compound	symmetry	system	theory	remark	result	expt.
CrB-type ZrSi	-	(001)-oriented surface, 9.4 Å thick	DFT-LDA	-	vacuum work function 3.85 eV	-
W4GaS8	F-43m, No. 216	(001)-oriented surface, 14.7 Å thick	PET-MAD-S 1.6 (machine-learned potential)	-	E_surf 0.54 J m⁻²	-
ScAl2GaO6	Cm, No. 8	-	DFT (PBEsol)	-	average distance between Ga and its 4 nearest neighbours 1.958 Å; average distance between Al and its 4 nearest neighbours 1.883 Å	-
KAgSb2S4	C2, No. 5	(100)-oriented surface, 17.1 Å thick	r2SCAN+D4	-	electron affinity (EA) 3.62 eV	-
Cd4MgZn3Se3Te5	Pm, No. 6	-	DFT (PBEsol)	-	V/N 29.3 Å3/atom	-
baddeleyite TiO2	-	Hf dopant on a Ti site, 1 out of 8	DFT (PBEsol)	doubtful	energy of substitution -1.40 eV	-
rock-salt CdS	-	(110)-oriented surface, 9.5 Å thick	PET-MAD-S 1.6 (machine-learned potential)	-	E_surf 0.83 J m⁻²	-
GaAl3P2Sb2	R3m, No. 160	-	PET-OMAD-S+D3(BJ) (machine-learned potential)	-	bulk modulus B0 66 GPa	-
ordered Ga0.5Al0.5N	Cm, No. 8	Zn dopant on an Al site (site 1 of 3), 1 out of 9	DFT (PBE)	doubtful: it includes the strain energy of another functional's geometry	energy of substitution 4.38 eV	-
Pb3Sn2Se2Te3	Imm2, No. 44	(010)-oriented surface, 6.3 Å thick	DFT-LDA	-	valence band maximum below the vacuum level 4.20 eV	-
GaAl2AsSb2	P3m1, No. 156	Te dopant on a Sb site (next to 1 Al and 3 Ga), 1 out of 8	DFT (PBE)	-	cell length a 4.312 Å; c-axis lattice parameter 10.51 Å; average bond length at the dopant site (4 nearest neighbors) 2.765 Å; volume change per atom 1.276 %	-
CO2	Ima2, No. 46	-	HSE06@PBE	-	calculated widest DOS gap near the Fermi level EF 9.441 eV; calculated energy gap between occupied and unoccupied states 9.441 eV	-
PdPtSbBi	P3m1, No. 156	-	MACE-MPA-0 (machine-learned potential)	-	G_Hill 26.53 GPa; VRH Young's modulus 73.27 GPa; elastic stiffness coefficient c11 136.5 GPa; elastic stiffness coefficient c12 92.40 GPa; elastic stiffness coefficient c13 75.38 GPa; elastic stiffness coefficient c33 163.4 GPa	-
MgZn2S3	R3m, No. 160	neutral S-site vacancy (next to 1 Mg and 3 Zn), 24-atom cell, chemical potentials of the pure elements	DFT (PBE)	doubtful: it includes the strain energy of another functional's geometry	energy of formation 3.60 eV	-
Ga7AsSb6	R3m	Se substituting for Sb (site 2 of 6), 16.7% Se	r2SCAN meta-GGA	-	cell length a 4.316 Å; c-axis lattice parameter 72.02 Å; average bond length at the dopant site (4 nearest neighbors) 2.562 Å; volume change per atom -1.111 %	-
ZrSnS4	P2/m	-	r2SCAN+D3(BJ)	-	V/N 23.0 Å3/atom	-
VB	-	(001) film, thickness ≈ 9 Å, Ni substituted for the outermost V	r2SCAN meta-GGA	-	calculated band gap Eg 0.00 eV	-
HfZrS4	C2/m	sheet, 1 layer	HSE06@PBE	-	electron affinity (EA) 4.87 eV	-
Li2CdSiGe2	R3m, No. 160	(11-20)-oriented surface, 8.7 Å thick	DFT (PBE)	doubtful	DOS within ~0.2 eV of EF 0.115 states/eV per atom	-
Zr2AlN	P63/mmc	(10-10) surface, 5.6 Å film	AM05	doubtful: it includes the strain energy of another functional's geometry	E_surf 2.25 J m⁻²	-
ordered Sc0.5In0.5N	Pmm2, No. 25	neutral Sc-on-In antisite defect (site 1 of 3), 24-atom cell, chemical potentials of the pure elements	DFT (PBEsol)	-	energy of formation -4.65 eV	-
ordered Sr0.5Ca0.5Cd	Fm-3m, No. 225	-	MACE-MPA-0 (machine-learned potential)	-	transverse wave speed cT in a polycrystalline solid 1.858 km s⁻¹; θD^el 194.5 K	-
AlGaO3	R3c, No. 161	(11-20)-oriented surface, 7.3 Å thick	HSE06@PBE	-	calculated band gap Eg 4.10 eV	AlGaO3 (alloy, R-3c): band gap 6.45 eV (film, XPS energy-loss onset)
InSb2Se4Br	C2/m, No. 12	sheet, 1-layer	PBE+D3(BJ)	-	calculated Eg^dir 1.347 eV	bulk InSb2Se4Br (C2/m): band gap 1.35 eV (UV-vis diffuse reflectance)